CoNi3Au2Sn8 [Pm] by PET-OMat-S (machine-learned potential) => lowest zone-centre optic mode frequency (negative when imaginary) 50.28 cm^-1
In5SnAsP2Te [P1, No. 1] by DFT (PBEsol) => atomic volume 29.7 Å³ per atom
ZnGeP2 [Aem2, No. 39] by hybrid DFT (HSE06) => median optical transition energy 5.055 eV, energy relative to the I-42d ordering 36.95 meV/atom
C8H18N2O4 [C2/m, No. 12] by HISS => computed minimum direct band gap 7.783 eV
Ag5RhPt2 [P3m1, No. 156] by DFT (PBEsol) => computed band-gap energy 0.00 eV
NbMoRuCo [F-43m, No. 216] by DFT (r2SCAN) (remark: doubtful) => atomic volume 14.8 Å³ per atom
Ga4Al3P2As5 [Imm2, No. 44] by OFR2 (remark: doubtful: it includes the strain energy of another functional's geometry) => formation enthalpy -0.47 eV/atom
Mn2FeNi9 [P-3m1, No. 164] by PBEsol+DMFT => highest long-lived on-site d-electron moment in the paramagnetic (PM) phase 3.478 μB, maximum instantaneous local moment of a d shell 3.646 μB
Hf5TiRh8In2 [P2/m, No. 10] by DFT (r2SCAN) => computed band-gap energy 0.00 eV
Nb [Im-3m, No. 229], +1.8% shear strain between [110] and [001] by MS1 => density of electronic states g(E) within roughly 0.2 eV on either side of the Fermi level 1.522 states/eV per atom, ⟨vF⟩ 5.629 10⁵ m/s
Ti2Al7 [Fmmm, No. 69] by DFT (r2SCAN) => atomic volume 15.9 Å³ per atom
NiAsO2 [P1, No. 1], no spin by mBEEF (remark: doubtful: it includes the strain energy of another functional's geometry) => relative energy E_rel (FM-initialized state taken as zero) 395.4 meV per Ni atom
NiIr7 [I4/mmm] by SG4 => C33 583.8 GPa, C44 240.4 GPa, νH 0.265, vL (polycrystal) 5.517 km/s, transverse acoustic velocity vT in polycrystalline form 3.122 km/s, θD from elastic constants 432.1 K
PtCoO2 [R-3m, No. 166], +2.25% shear strain between [1-100] and [0001] by HISS => density of electronic states g(E) within roughly 0.2 eV on either side of the Fermi level 0.053 states/eV per atom, energy relative to the unstrained structure 1.543 meV/atom, tangential stress 2.174 GPa
C10H4Cl5NO2S [P-1, No. 2], -1% uniaxial strain along [001] by rev-vdW-DF2 => me* 4.81 m₀
GeIn4STe6 [P-3m1, No. 164] by r2SCAN+rVV10 => formation enthalpy -0.33 eV/atom
Sr2Ca2As2Se [I4/mmm, No. 139], at 1 GPa by PET-OMAD-S (machine-learned potential) => atomic volume 30.6 Å³ per atom
EuLiTeF [P4/nmm, No. 129] by DFT (r2SCAN) => C44 32.36 GPa, largest atomic spin magnetic moment 6.849 μB, νH 0.243, vL (polycrystal) 3.664 km/s, transverse acoustic velocity vT in polycrystalline form 2.135 km/s, θD from elastic constants 253.0 K
Tl2HCl [P4/mmm] by PET-OMAD-S (machine-learned potential) => C11 34.72 GPa, C12 34.43 GPa, C13 9.93 GPa, C33 59.46 GPa, C44 0.61 GPa
Y3Ir [Cmcm, No. 63], at 6 GPa by DFT (r2SCAN) => computed band-gap energy 0.00 eV [observed: Y3Ir (Pnma) at ambient pressure: band gap = 0 eV (metallic, no gap)]
LiCd2InSe4 [I-42m, No. 121], +3% biaxial strain in the (001) plane by hybrid DFT (HSE06) => atomic volume 28.2 Å³ per atom
Fe2Pd4SeS3 [Cm, No. 8] by DFT (PBEsol) => atomic volume 14.2 Å³ per atom
wurtzite AlAs by DFT (PBEsol) (remark: without LO-TO splitting) => highest Γ-point phonon frequency 357 cm^-1 [observed: AlAs (zinc blende, F-43m): highest zone-centre phonon = 363 cm⁻¹ (Raman)]
Cu12In3Sn [P4/mmm, No. 123] by SevenNet-l3i5 (machine-learned potential) => atomic volume 14.4 Å³ per atom